DFT results

Task: estimate the DFT (PBE) result for B20 RuSi (-0.75% equibiaxial strain in (110)) (remark: doubtful: the gap is so narrow that the bands may be inverted).
Answer: electron band mass 1.00 m0

Experimentally, unstrained Nd2CuO4 (I4/mmm) has an ordered moment of 1.3 μB (for Nd, 0.4 K, neutron diffraction).
Q: What does DFT-LDA give for Nd2CuO4 in I4/mmm (-1.5% uniaxial strain along [001])?
A: The near-Fermi-level density of states (DOS, window half-width ≈ 0.2 eV) is 2.662 states/eV per atom, the spin polarization near E_F is 97.26 %, the maximum local spin moment is 2.696 Bohr magnetons, the strain-induced change in total energy is 2.127 meV atom⁻¹ and the axial stress under uniaxial loading (tensile positive) is -3.434 GPa.